| formula | symmetry | functional | remark | computed band gap Eg [eV] | measured |
|---|---|---|---|---|---|
| LiSmS2 | P-3m1, #164 | DFT-HSE06 | 4f levels left out | 2.55 | - |
| NaB2CO5 | P1, #1 | DD-r²SCANH | - | 9.00 | - |
| disilver tungstate | Pbam, #55 | r²SCAN+rVV10 | - | 0.89 | Ag2WO4 (β): optical gap = 2.93 eV (powder, UV-vis diffuse reflectance) |
| Mg4(CN2)N2 | R-3m, #166 | DFT-HSE06 | - | 4.06 | - |
| NaBS2O8 | I-4, #82 | DD-RSH-CAM | - | 11.46 | - |
| HgIBr | Cmc21 | G0W0 with spin-orbit coupling | - | 3.42 | HgIBr (alloy, Cmc21): band gap = 2.7 eV (approximate absorption edge from UV-vis diffuse reflectance) |
| Tl4WO5 | F-43m, #216 | DFT-HSE06 | - | 3.57 | - |
| BiCuS2 | Cmc21, #36 | DFT-HSE06 | - | 1.29 | BiCuS2 (Pnma): band gap = 1.65 eV (approximate value) |